{"compound": "Ni9O10", "space_group": "P-1", "method": "r2SCAN+U", "density [g/cc]": 6.39, "E_compound − E_competing phases [meV/atom]": 42}
{"compound": "Hf1 N3 Sc2", "space_group": "P-3m1, #164", "method": "DFT-PBEsol", "ΔH_f [eV atom⁻¹]": -2.08}
{"compound": "Zr10Sn3Sb3", "space_group": "P-62m", "method": "r2SCAN+rVV10", "modulus of rigidity [GPa]": 32, "Young's modulus of elasticity [GPa]": 87.7}
{"compound": "Sc2NiGe", "space_group": "P21/m", "system": "(11-2) surface, no spin", "method": "DFT-r2SCAN", "surface formation energy [J/m²]": 1.35}
{"compound": "Pd4Se", "space_group": "P-421c", "system": "(210) surface", "method": "DFT-r2SCAN", "work function Φ [eV]": 4.92}
{"compound": "arsenopyrite-type rhodium diphosphide", "method": "DFT-r2SCAN", "modulus of rigidity [GPa]": 119, "Young's modulus of elasticity [GPa]": 293}
{"compound": "Ni1 Rh14", "space_group": "P42/mnm, #136", "system": "double counting: fixed, kelvin: 600", "method": "r2SCAN+DMFT at 600 K with a fixed double counting, paramagnetic", "PM-state E_gap (DMFT) [eV]": 0.0, "DMFT mass enhancement": 1.33}
{"compound": "Ba6In7O16", "space_group": "I-43d", "system": "(211) surface", "method": "DFT-r2SCAN", "surface formation energy [J/m²]": 0.66}
{"compound": "NiGeO3", "space_group": "R-3", "method": "r2SCAN+U+rVV10", "density [g/cc]": 6.23}
{"compound": "Au2 Ni4 Si7", "space_group": "C2/m, #12", "method": "DFT-r2SCAN", "ΔH_f [eV atom⁻¹]": -0.33}
{"compound": "strontium yttrium tantalate (Sr2YTaO6)", "space_group": "I4/m, #87", "method": "DFT-r2SCAN", "mean atomic volume [A^3/atom]": 14.1, "measured": "Sr2YTaO6 (P21/c): volume = 14.04 Å³/atom (293 K, diffraction)"}
{"compound": "Br4 Pd1 Tl2", "space_group": "P4/mmm, #123", "method": "r2SCAN+rVV10", "total magnetic moment per atom [μ_B/atom]": 0.00}
{"compound": "ordered Mg0.25Cd0.75Te", "space_group": "P-43m, #215", "method": "perturbation theory for the dielectric response (r2SCAN)", "clamped-ion dielectric constant ε_∞ for polaron modeling": 6.69}
{"compound": "Ag1 N1 Y3", "space_group": "Pm-3m, #221", "method": "DFT-r2SCAN", "density [g/cc]": 5.87, "cohesive energy (E_coh) [eV atom⁻¹]": 4.85, "density of states at the Fermi level [per eV per atom]": 0.642}
{"compound": "TaNi2", "space_group": "I4/mmm", "method": "RPA on RPBE's orbitals, for r2SCAN's lowest face", "RPA surface energy [J/m²]": 2.56}
{"compound": "ordered Mg0.75Zn0.25Te", "space_group": "I-42m, #121", "method": "DFT-r2SCAN", "total magnetic moment per atom [μ_B/atom]": 0.00}
{"compound": "Fe1 H1 Li3 O8 P2", "space_group": "P-1, #2", "method": "r2SCAN+U", "modulus of rigidity [GPa]": 46, "Young's modulus of elasticity [GPa]": 117}
{"compound": "Sm8IrPd7Sb16", "space_group": "I-4m2", "method": "DFT-r2SCAN", "modulus of rigidity [GPa]": 32, "Young's modulus of elasticity [GPa]": 83}
{"compound": "calcium orthostannate (Ca2SnO4)", "space_group": "Pbam, #55", "system": "Ti_Sn", "method": "the study of a defect (r2SCAN, against HSE06's band edges, with one trapped carrier's self-interaction removed)", "E_form (mid-gap Fermi level, growth conditions favoring the defect) [eV]": 0.49}
{"compound": "LaPt2Al2", "space_group": "P4/nmm", "system": "(112) surface", "method": "the study of adsorption in HSE06 (starting from r2SCAN's structures)", "O adsorption energy (HSE06) [eV]": -1.94}
{"compound": "Pt5 Si1 U3", "space_group": "Ima2, #46", "method": "DFT-r2SCAN", "mean atomic volume [A^3/atom]": 19.4}
{"compound": "B6 Cr1 Ti2", "space_group": "P6/mmm, #191", "method": "DFT-r2SCAN", "modulus of rigidity [GPa]": 244, "Young's modulus of elasticity [GPa]": 552}
{"compound": "double perovskite barium nickel tungstate(1 1 1)", "method": "DFT-r2SCAN", "E_ad (intact CH4, r2SCAN) [eV]": -0.13}
{"compound": "Cu1 Sc1 Sr1 Te3", "space_group": "Cmcm, #63", "method": "HSE06+D3", "ΔH_f [eV atom⁻¹]": -1.35}
{"compound": "MgAl2O4 spinel", "space_group": "Fd-3m", "method": "DFT-r2SCAN", "lowest antisite pair formation energy [eV]": 0.47}
{"compound": "B1 La1 Ni3", "space_group": "Imma, #74", "method": "r2SCAN+rVV10", "total magnetic moment per atom [μ_B/atom]": 0.00}
{"compound": "chalcopyrite InAlAs2", "space_group": "I-42d", "method": "DFT-r2SCAN", "modulus of rigidity [GPa]": 36, "Young's modulus of elasticity [GPa]": 92}
{"compound": "Zr6MnZn5", "space_group": "Immm", "method": "DFT-r2SCAN", "calculated energy band gap [eV]": 0.00}
{"compound": "Ni5 P2 Sr1(0 0 1)", "space_group": "Immm, #71", "method": "DFT-r2SCAN", "surface formation energy [J/m²]": 1.35}
{"compound": "zirconium silicon telluride (ZrSiTe)", "space_group": "P4/nmm, #129", "system": "(0 0 1) surface", "method": "DFT-r2SCAN", "remark": "on (001), next to Te and Zr", "E_a(N2(g) dissociative adsorption, r2SCAN) [eV]": 4.38, "adsorption energy ΔE_ads of N2 dissociated into neighboring fragments, calculated with r2SCAN [eV]": 2.98}
{"compound": "Cu2 Ga1 Te3", "space_group": "Cc, #9", "method": "r2SCAN+rVV10", "mean atomic volume [A^3/atom]": 26.0}
{"compound": "D019 WIr3(20-21)", "space_group": "P63/mmc, #194", "method": "DFT-r2SCAN", "work function Φ [eV]": 5.24}